DFT results

When WMo₃S₆Se₂ in Imm2 (at 0.5 gigapascals) is calculated with rev-vdW-DF2, the computed smallest valence-to-conduction band gap at the same k-point is 1.153 eV.
When SrCa₃Zn₂N₂As₂ in Pm is calculated with LDA, the computed smallest valence-to-conduction band gap at the same k-point is 0.683 eV.
When Pb3HfTi2O9 in P4/mmm (at 1.5 GPa) is calculated with HSE06, the computed smallest valence-to-conduction band gap at the same k-point is 2.720 eV.
We ran r2SCAN on CsNa2P in R3m and found that its computed smallest valence-to-conduction band gap at the same k-point is 0.428 eV.
We ran B3LYP on La2Si2O7 in Fd-3m and found that its computed smallest valence-to-conduction band gap at the same k-point is 6.131 eV.
When Ba₃Tl₂P₄ in C2/c is calculated with HSE06, the computed smallest valence-to-conduction band gap at the same k-point is 1.283 eV.
We ran HSE06 on Rb₂K₂AuBr₂Cl in P2/m and found that its computed smallest valence-to-conduction band gap at the same k-point is 3.747 eV.
We ran r2SCAN on Ga₄SbAs₃ in Cm (uniaxial strain ε = -1.5% along [001]) and found that its computed smallest valence-to-conduction band gap at the same k-point is 0.232 eV. Measurements on GaAs0.75Sb0.25 (alloy, F-43m) find a band gap of 1.08 eV (film, 300 K, photoemission).
When SrCaNI in R3̄m is calculated with HSE06, the computed smallest valence-to-conduction band gap at the same k-point is 3.193 eV, the Hill-averaged shear modulus GH is 29.79 GPa, the modulus of elasticity (Hill average) is 74.36 GPa, the C11 is 97.84 GPa, the C12 is 34.58 GPa and the C13 is 22.09 GPa.
We ran HSE06 on SiO₂ in P2₁/c ((100) in-plane biaxial strain of -0.75%) and found that its computed smallest valence-to-conduction band gap at the same k-point is 7.421 eV and its directional harmonic mean hole mass ⟨1/mh*⟩⁻¹ is 2.823 m0. In the lab, unstrained SiO2 (P42/mnm) shows an optical gap of 8.75 eV (single crystal, 290 K, optical absorption threshold).
When LuScGe₂O₇ in C2 is calculated with HSEsol, the computed smallest valence-to-conduction band gap at the same k-point is 5.759 eV and the directional harmonic mean hole mass ⟨1/mh*⟩⁻¹ is 2.011 m0.
When CdAs₂ in I4₁22 ((110) in-plane biaxial strain of +1%) is calculated with sX-LDA, the computed smallest valence-to-conduction band gap at the same k-point is 1.108 eV and the median photon energy hν for optical transitions is 3.260 eV.
We ran LDA on Ruddlesden–Popper K₃Cd₂F₇ and found that its computed smallest valence-to-conduction band gap at the same k-point is 4.533 eV.
We ran HSE06+D3(BJ) on C₈H₆F₃NO in P1̄ (at 1.5 gigapascals) and found that its computed smallest valence-to-conduction band gap at the same k-point is 4.447 eV.
We ran r2SCAN on GaAl₄P₂As₃ in R3m and found that its computed smallest valence-to-conduction band gap at the same k-point is 2.021 eV.
We ran PBEsol on Rb₂NaCoH₆ in P3̄m1 and found that its computed smallest valence-to-conduction band gap at the same k-point is 1.859 eV.
We ran r2SCAN0 on LiVRuSi in F4̄3m (with the lattice vectors of LiTaRuSi) and found that its computed smallest valence-to-conduction band gap at the same k-point is 2.180 eV.
When Sr₄Sb₂Se in I4/mmm is calculated with r2SCAN, the computed smallest valence-to-conduction band gap at the same k-point is 1.115 eV.
When SnBi₄S₇ in Cm (with the lattice vectors of GeBi₄S₇) is calculated with HSE06, the computed smallest valence-to-conduction band gap at the same k-point is 0.726 eV.
We ran HSE06 on Ca2AuO2Cl in R-3m (+1% biaxial strain in the (0001) plane) and found that its computed smallest valence-to-conduction band gap at the same k-point is 4.087 eV, its elastic strain energy is 1.507 meV atom⁻¹ and its half-trace of the in-plane stress tensor (compression negative) is 1.251 GPa.
We ran HSE06 on alpha-cristobalite GeO₂ (uniaxial strain ε = -1.6% along [110]) and found that its computed smallest valence-to-conduction band gap at the same k-point is 5.333 eV and its directional harmonic mean hole mass ⟨1/mh*⟩⁻¹ is 2.600 m0. Measurements on unstrained GeO2 (rutile, P42/mnm) find a band gap of 4.6 eV (single crystal, spectroscopic ellipsometry).
We ran rVV10 on P₂TeO₈ in C2/m (remark: doubtful: it relaxed to a cell whose proportions differ from the given one's by over 8%) and found that its computed smallest valence-to-conduction band gap at the same k-point is 2.431 eV.
We ran DD-RSH-CAM on LiNbO3-type MgTiO3 in R3c (-2% biaxial strain in the (0001) plane) and found that its computed smallest valence-to-conduction band gap at the same k-point is 6.936 eV. Experiment gives unstrained MgTiO3 (geikielite, R-3) a band gap of 3.7 eV.
We ran GW (G₀W₀@PBE) on Cs₂SnF₆ in Fm3̄m and found that its computed smallest valence-to-conduction band gap at the same k-point is 9.598 eV.
When BClBrI in P2₁/m (+1% (010) biaxial strain, out-of-plane dimension fixed) is calculated with GW (G₀W₀@HSE06), the computed smallest valence-to-conduction band gap at the same k-point is 6.821 eV.
We ran r2SCAN on SrCaMg₄Al₄N₈ in P1 ((001) in-plane biaxial strain of +0.75%) and found that its computed smallest valence-to-conduction band gap at the same k-point is 3.058 eV.
We ran r2SCAN on Cd₄ZnHgSe₅Te in Cm (uniaxial strain ε = +3% along [001]) and found that its computed smallest valence-to-conduction band gap at the same k-point is 0.419 eV.
We ran CAM-B3LYP on PbSrInSbO₆ in F4̄3m and found that its computed smallest valence-to-conduction band gap at the same k-point is 6.300 eV.
We ran QSGW on GeSiO₄ in I4₁md ((001) in-plane biaxial strain of -3%) and found that its computed smallest valence-to-conduction band gap at the same k-point is 7.705 eV.
We ran r2SCAN+D3(BJ) on C2H7N3O2 in P-1 (+1.2% biaxial strain in the (010) plane) and found that its computed smallest valence-to-conduction band gap at the same k-point is 4.094 eV.
When Pb₂YNbO₆ in C2/m is calculated with PBEsol, the computed smallest valence-to-conduction band gap at the same k-point is 2.069 eV.
We ran HSEsol on C24H18N6 in P-1 (at 1 GPa) and found that its computed smallest valence-to-conduction band gap at the same k-point is 0.527 eV.